{"compound": "L10 NiPt", "space_group": "P4/mmm", "method": "DFT (LDA)", "remark": "doubtful", "density of states within about 0.2 eV of the Fermi energy [states/eV per atom]": 1.849, "degree of spin polarisation around E_F [%]": -9.14, "maximum local spin moment [μ_B]": 0.217, "lab value": "Ni0.5Pt0.5 (alloy, Fm-3m): ordered moment = 0.28 μB (for Ni, magnetic diffuse neutron scattering)"}
{"compound": "TiZr2HfO8", "space_group": "P2, No. 3", "method": "PBEsol+U", "cell volume per atom [Å^3/atom]": 13.5}
{"compound": "orthorhombic InS", "space_group": "Pnnm", "method": "DFT (PBEsol)", "Debye temperature from elastic constants [K]": 227.5}
{"compound": "ordered In0.25Ga0.75S", "space_group": "P3m1, No. 156", "method": "DFT (LDA)", "m_e* [m₀]": 0.16}
{"compound": "β-V2H", "space_group": "C2/m, No. 12", "system": "biaxial ε_∥ = +1.5%, (001) plane", "method": "DFT (PBE)", "cell volume per atom [Å^3/atom]": 9.8}
{"compound": "ordered Al0.2Ga0.8As", "space_group": "I-4, No. 82", "method": "PET-OMat-S+D3(BJ) (machine-learned potential)", "min. optical phonon freq. at Γ (imag. as negative) [cm⁻¹]": 84.04}
{"compound": "Ge2SiC", "space_group": "P-6m2, No. 187", "method": "DFT (LDA)", "ΔH_f [eV atom⁻¹]": 1.32}
{"compound": "zincblende HgSe", "space_group": "F-43m, No. 216", "system": "biaxial ε_∥ = -2.4%, (111) plane", "method": "DFT (PBEsol)", "remark": "without LO-TO splitting", "maximum zone-center phonon frequency (no LO-TO splitting) [cm⁻¹]": 138, "lab value": "unstrained HgSe (F-43m): highest zone-centre phonon = 132 cm⁻¹ (far-infrared reflectivity)"}